RhSn (space group Pnma), (100) biaxial strain, ε = +2.4%
functional: PBEsol
mean atomic volume: 18.8 Å³/atom
expt.: unstrained RhSn (P213): volume 16.92 Å³/atom (diffraction)

Ta₄Fe₂NiPtSn₄ (space group I4̄)
functional: AM05
orientationally averaged effective hole mass (harmonic average): 1.139 mₑ

W₂CoNiSi₂ (space group R3̄m)
functional: PBEsol
electronic density of states near the Fermi level (within about 0.2 eV): 0.744 states/eV per atom

Nb₄ZrC₄ (space group I4/m)
functional: PBEsol
electronic density of states near the Fermi level (within about 0.2 eV): 0.457 states/eV per atom

Sb2Al3PAs4 (space group Imm2)
functional: HSE03
computed band gap: 0.00 eV

LuBiC₃N₆ (space group R3), (0001) biaxial strain, ε = -2%
functional: r2SCAN
energy relative to the unstrained structure: 4.043 meV per atom
average of the two in-plane principal stresses (tension taken as positive): -1.663 GPa

CoFe4Ni3 (space group C2)
functional: r2SCAN
E_form: -0.03 eV per atom

ZrSn₂S₂Se₄ (space group Cm)
functional: PET-OMat-S+D3(BJ) (machine-learned potential)
E_form: -0.73 eV per atom

C₄H₄S₂ (space group P2₁)
functional: LDA
computed minimum direct energy gap: 1.785 eV

SnSTe (space group R3̄m)
functional: r2SCAN+rVV10
electronic density of states near the Fermi level (within about 0.2 eV): 0.257 states/eV per atom
energy relative to the P2/m phase: 50.66 meV per atom

V₂Re₇ (space group P3̄m1), (0001) biaxial strain, ε = -0.8%
functional: r2SCAN+SOC
mean atomic volume: 14.3 Å³/atom

V6TeSe (space group R-3)
functional: PBEsol+DMFT
largest long-lived d-shell local moment in the paramagnetic state: 0.133 μB
highest instantaneous on-site magnetic moment of the d electrons: 1.885 μB
mass enhancement factor: 1.265